When a (100) slab of PdNi5 in C2/m (7.5 Å film) is calculated with DFT-PBEsol, the magnetization M is 0.64 μB/atom. We ran PBE+D3(BJ) on Hf2ZrTiCl12 in P-31m (remark: doubtful: the k-mesh, or the interpolation on it, may be too coarse) and found that its magnetization M is 0.04 μB/atom. We ran DFT-PBEsol on a (100)-oriented slab of MoO2 (about 9 Å thick) (remark: doubtful: the run may have ended in a false, metastable or unconverged electronic or spin state) and found that its magnetization M is 0.27 μB/atom. We ran DFT-PBEsol on a (111) slab of awaruite (Ni3Fe) (4.0 Å film) and found that its magnetization M is 1.18 μB/atom. We ran DFT-PBEsol on a (0001) slab of CoNi3 in P63/mmc (8.0 Å film) and found that its magnetization M is 0.94 μB/atom. We ran DFT-PBEsol on a (110) slab of MnTe in Fm-3m (3.9 Å film) (remark: not the ground state) and found that its magnetization M is 2.35 μB/atom. When a (010)-oriented slab of CoFe (about 12 Å thick ({110} on the underlying cubic axes), with Mo for the outermost Fe) is calculated with DFT (LDA), the magnetization M is 1.35 μB/atom. We ran DFT-PBEsol on trirutile CoSb2O6 and found that its magnetization M is 0.34 μB/atom. When a (0001) slab of MnFe2Ni9 in P-3m1 (12.1 Å film) is calculated with DFT-PBEsol, the magnetization M is 1.21 μB/atom. When a (110) slab of MnCoPdNi in Pmm2 (6.5 Å film) is calculated with AM05, the magnetization M is 1.62 μB/atom. When VFeCoAl in F-43m is calculated with PBE+rVV10L, the magnetization M is 0.24 μB/atom. When MnCoIn2 in P4/mmm is calculated with DFT (LDA), the magnetization M is 1.05 μB/atom. We ran DFT-PBE on a (11-20) slab of RhCo in R-3m (3.9 Å film) and found that its magnetization M is 1.27 μB/atom. We ran DFT-r2SCAN on CoAl in R-3m and found that its magnetization M is 0.54 μB/atom. We ran DFT-r2SCAN on the (110) surface of CoCuAl in F-43m (9.8 Å film) (remark: doubtful: the cells may differ in a second way, such as a distortion that only some of them made, so their differences needn't come from the stated change) and found that its magnetization M is 0.58 μB/atom. When a 2D form of VOBr in Pmmn (2 layers) is calculated with r²SCAN+rVV10, the magnetization M is 0.67 μB/atom. We ran DFT-r2SCAN on CdI2-type FeBr2 and found that its magnetization M is 1.33 μB/atom. When FeBr2 (P-3m1) is measured, the saturation moment per atom is 1.416 μB (in a saturating field, 4.2 K, magnetization above the metamagnetic transition at 3.15 T). We ran DFT-PBE on a (110) slab of RuFe2Ni in P4/mmm (8.4 Å film) and found that its magnetization M is 1.80 μB/atom. We ran vdW-DF-cx on a (001) slab of β-Co (5.2 Å film) and found that its magnetization M is 1.75 μB/atom. When D03 FeCo3 is calculated with WC, the magnetization M is 1.97 μB/atom. When a (110) slab of L21 CrCo2Al (6.0 Å film) is calculated with WC (remark: doubtful), the magnetization M is 0.29 μB/atom. We ran DFT-PBE on the (001) surface of Fe2Co in Fmmm (6.0 Å film) and found that its magnetization M is 2.42 μB/atom. We ran DFT-PBE on the (001) surface of MnGe in P213 (9.5 Å film) and found that its magnetization M is 1.11 μB/atom. We ran DFT-PBEsol on FeCoNi2B2 in Fmm2 and found that its magnetization M is 0.44 μB/atom. When a (111) slab of TiAg3 in Pm-3m (7.1 Å film) is calculated with LDA (VWN), the magnetization M is 0.42 μB/atom. We ran DFT-PBEsol on a (010) slab of orthorhombic CoTe2 in Pnnm (12.6 Å film) (remark: doubtful) and found that its magnetization M is 0.00 μB/atom. We ran WC on the (110) surface of NiCu in C2/m (4.7 Å film) and found that its magnetization M is 0.23 μB/atom. When a 2D form of MgCuClBr3 in Cm (2 layers) is calculated with PBE+D3(BJ), the magnetization M is 0.15 μB/atom. When a (100)-oriented slab of MnFeGe4 (about 9 Å thick, with Sn for the outermost Ge) is calculated with DFT-PBE, the magnetization M is 0.64 μB/atom. We ran HSE03 on CsVF4 in P-62m and found that its magnetization M is 0.33 μB/atom. When a (11-20) slab of FePd in R-3m (6.8 Å film) is calculated with DFT-PBE, the magnetization M is 1.71 μB/atom. We ran DFT-PBE on a (110) slab of Co2AgCu in P4mm (3.8 Å film) and found that its magnetization M is 0.95 μB/atom.